Formula & Space group & System & Functional & Remark & Result & lab value \\
\hline
Ni$_2$CrOsO$_6$ & R3, No. 146 & - & r2SCAN+U & - & mass per unit volume 7.51 g cm⁻³; energy above the lowest-energy combination of other phases 38 meV atom⁻¹ & - \\
serpentine Co$_3$Si$_2$O$_5$(OH)$_4$ & P31m, No. 157 & double counting: following, kelvin: 600 & PBEsol+DMFT at 600 K, paramagnetic & - & PM-phase electronic gap within DMFT 4.0 eV; largest long-time local moment (z component, paramagnetic DMFT) 2.9 Bohr magnetons; maximum DMFT instantaneous local moment √⟨m_z²⟩ 2.90 Bohr magnetons & - \\
Sr2ZrTiSe6 & P21/m & - & r2SCAN+D3 & - & heat of formation -1.8 eV atom⁻¹ & - \\
Li$_3$CuF$_6$ & R3, No. 146 & - & DFT-r2SCAN & - & heat of formation -2.6 eV atom⁻¹ & - \\
CsGdSiO$_4$ & I$\bar{4}$, No. 82 & - & DFT-r2SCAN & the magnetic order is undecided & magnetic moment per atom 1.0 μ_B/atom & - \\
rock-salt cobaltous oxide & - & start: HSE06 & spin-polarised G₀W₀@HSE06 & - & HSE06+G0W0 offset of the lowest empty d level above the conduction band minimum 0.70 eV & - \\
TiFeGe & P$\bar{6}$2m, No. 189 & - & DFT-r2SCAN & - & cell volume per atom 14 Å³ per atom & - \\
BeNiCo$_3$O$_8$ & R3m, No. 160 & - & r2SCAN+U & - & cell volume per atom 9 Å³ per atom & - \\
NiMo2O6 & P21212 & - & DFT-HSE06 & - & computed bandgap energy 1.9 eV & - \\
SbO(PO4) & C2/c & - & DFT-HSE06 & - & computed lowest direct bandgap 4.84 eV & - \\
K$_2$Si$_2$O$_5$ (dipotassium disilicate) & Cccm, No. 66 & - & DFT-r2SCAN & - & mass per unit volume 2.39 g cm⁻³; energy above the lowest-energy combination of other phases 36 meV atom⁻¹; cohesive energy 5.50 eV atom⁻¹ & K2Si2O5 (orthorhombic): density 2.46 g/cm³ \\
La4O4Te3Br4 & P2 & - & r2SCAN+rVV10 & - & mass per unit volume 5.33 g cm⁻³; energy above the lowest-energy combination of other phases 57 meV atom⁻¹; cohesive energy 5.39 eV atom⁻¹ & - \\
Ca2Mg3ZnP4 & Pm & - & r2SCANh & - & computed lowest direct bandgap 2.08 eV; mass per unit volume 2.72 g cm⁻³; energy above the lowest-energy combination of other phases 5 meV atom⁻¹ & - \\
ZrTiSe4S2 & Pm & - & DFT-HSE06 & - & computed bandgap energy 0.7 eV & - \\
Ba$_2$La$_2$Cu$_4$O$_9$ & P4mm, No. 99 & - & DFT-r2SCAN & - & maximum on-site magnetic moment 0.73 Bohr magnetons; saturation magnetic polarisation J$_s$ 0.00 T; Fermi-level spin polarization magnitude 0.0 %; min(E$_{non}$-FM) − E$_{FM}$ -75.2 meV per magnetic atom & - \\
Cr2SiO4 & I-42m & - & r2SCAN+U & - & cell volume per atom 12 Å³ per atom & Cr2SiO4 (Fddd): volume 10.89 Å³/atom (diffraction) \\
Ca$_2$CrF$_6$ & Pmma, No. 51 & - & r2SCAN+U & - & maximum on-site magnetic moment 2.81 Bohr magnetons; saturation magnetic polarisation J$_s$ 0.00 T; min(E$_{non}$-FM) − E$_{FM}$ -381 meV per magnetic atom & - \\
K$_4$Cr$_5$O$_{10}$ & R$\bar{3}$m, No. 166 & - & DFT-r2SCAN & the magnetic order is undecided & maximum on-site magnetic moment 2.47 Bohr magnetons; saturation magnetic polarisation J$_s$ 0.10 T; Fermi-level spin polarization magnitude 58 %; min(E$_{non}$-FM) − E$_{FM}$ 0.0 meV per magnetic atom & - \\
B2 ZrCo & Pm-3m & - & DFT-PBE & - & maximum on-site magnetic moment 1.07 Bohr magnetons; saturation magnetic polarisation J$_s$ 0.33 T; Fermi-level spin polarization magnitude 48 %; min(E$_{non}$-FM) − E$_{FM}$ 16 meV per magnetic atom & - \\
ScNi$_2$Si$_2$ & I4/mmm, No. 139 & - & DFT-PBE & - & rigidity modulus 61 GPa; E-modulus 160 GPa & - \\
MnWN$_2$ & Pbcm, No. 57 & - & DFT-r2SCAN & - & mass per unit volume 10.91 g cm⁻³; cohesive energy 5.82 eV atom⁻¹ & - \\
NaB$_3$O$_5$ (sodium triborate) & Pc, No. 7 & - & DFT-PBE & - & magnetic moment per atom 0.0 μ_B/atom & - \\
Na$_5$AgSb$_2$ & R$\bar{3}$m, No. 166 & - & r2SCAN+rVV10 & - & magnetic moment per atom 0.0 μ_B/atom & - \\
CsNa$_2$Sb & Fm$\bar{3}$m, No. 225 & element: Na & PBEsol, harmonic & - & Na RMS thermal displacement per Cartesian direction at 298 K from PBEsol 0.208 Å & - \\
Cu2MgMn3O8 & R-3m & - & DFT-PBE & - & maximum on-site magnetic moment 2.46 Bohr magnetons; saturation magnetic polarisation J$_s$ 0.00 T; min(E$_{non}$-FM) − E$_{FM}$ -1.4 meV per magnetic atom & CuMg0.5Mn1.5O4 (alloy, spinel, Fd-3m): saturation moment per atom 0.399 μB (4.2 K, treated at 900 C in O2, furnace cooled) \\
LiCuAl$_2$Se$_4$ & I$\bar{4}$, No. 82 & - & DFT-HSE06 & - & cell volume per atom 22 Å³ per atom & - \\
BaIrSbF & P4/nmm, No. 129 & - & DFT-r2SCAN & - & magnetic moment per atom 0.0 μ_B/atom & - \\
K2TiO3 & Cmcm & - & DFT-PBE & - & magnetic moment per atom 0.0 μ_B/atom & - \\
cubic distrontium silicide & Fm$\bar{3}$m, No. 225 & - & r2SCAN+rVV10 & - & heat of formation -0.5 eV atom⁻¹ & Sr2Si (Pnma): formation enthalpy -119.1 kJ/mol (powder, 298 K, Knudsen effusion mass spectrometry and weight loss) \\
V$_2$B$_2$As & P$\bar{6}$m2, No. 187 & - & DFT-PBE & - & mass per unit volume 6.26 g cm⁻³; energy above the lowest-energy combination of other phases 33 meV atom⁻¹; cohesive energy 5.91 eV atom⁻¹; N(E$_F$) 0.46 per eV per atom & - \\
CaMg$_3$I$_8$ & P$\bar{3}$m1, No. 164 & - & DFT-HSE06 & - & computed bandgap energy 4.3 eV & - \\
PbHfS$_3$ & Pnma, No. 62 & - & DFT-r2SCAN & - & bulk elastic modulus 83 GPa & - \\